Zn4Te3O in P-43m | r²SCAN (remark: doubtful: it includes the strain energy of another functional's geometry) | ZnTe–ZnO mixing energy (F-43m endmembers as reference) 212.3 meV atom⁻¹
dibarium nitride in R-3m | GGA-PBEsol | electronic DOS in a window of about ±0.2 eV centered on the Fermi energy 0.670 states/eV per atom | mean Fermi speed 2.784 10⁵ m/s | direction-averaged Drude plasma frequency 2.228 eV | ab-plane unscreened plasma frequency 2.619 eV | free-carrier plasma energy in the c direction 1.082 eV | direction-averaged ρλ 29.71 10⁻¹⁶ Ω m²
Hg2Pd in P4/mmm | PET-OMAD-S (machine-learned potential) | volume per atom 21.6 A^3/atom
Cu3OI in Pm-3m | MACE-MPA-0 (machine-learned potential) | lowest zone-center optical phonon frequency (negative if imaginary) -74.97 cm⁻¹
NiHfGe in F-43m, (001)-plane biaxial strain: -3.6%, cell clamped out of plane | GGA-PBEsol | hole eff. mass (directional harmonic avg.) 0.534 mₑ | total energy per atom referenced to zero strain 54.95 meV atom⁻¹ | average in-plane stress (tensile positive) -16.44 GPa
AlCu in Pm-3m | GGA-PBE | electronic DOS in a window of about ±0.2 eV centered on the Fermi energy 0.341 states/eV per atom | mean Fermi speed 8.520 10⁵ m/s
TiAl3-type Ga3Nb | PET-OMAD-S (machine-learned potential) (remark: without LO-TO splitting) | highest Γ-point phonon frequency 236 cm⁻¹
elemental silver, +0.75% equibiaxial strain in (001) | GGA-PBE | ρ0λ within the basal plane 8.674 10⁻¹⁶ Ω m² | ρλ figure of merit for c-axis transport 8.725 10⁻¹⁶ Ω m² | total energy per atom referenced to zero strain 0.435 meV atom⁻¹ | average in-plane stress (tensile positive) 0.579 GPa
half-Heusler AlLiSi, +2% equibiaxial strain in (110) | LDA | lowest zone-center optical phonon frequency (negative if imaginary) 344.3 cm⁻¹
stishovite (silicon dioxide) | GGA-PBEsol | second-order elastic constant C33 720.5 GPa | second-order elastic constant C44 244.1 GPa | νH 0.208 | polycrystalline longitudinal sound velocity 11.67 km s⁻¹ | vt (polycrystal) 7.083 km s⁻¹ | Debye temperature (elastic) 1174 K; vs observed: C33 776 GPa (stishovite (rutile structure), 298 K), C44 252 GPa (stishovite (rutile structure), 298 K), Poisson's ratio 0.204 (ultrasonic sound velocities), longitudinal speed of sound 11.9 km/s (stishovite), transverse speed of sound 7.16 km/s (stishovite, 300 K), Debye temperature 1217 K (stishovite, from elastic constants, from room-temperature mean sound velocity)
RbCsO6Br2 in R3m | r²SCAN | calculated energy band gap 4.40 eV
wurtzite cadmium telluride in P6_3mc | GGA-PBE (remark: doubtful: it includes the strain energy of another functional's geometry) | ΔE relative to the ZB phase 4.13 meV atom⁻¹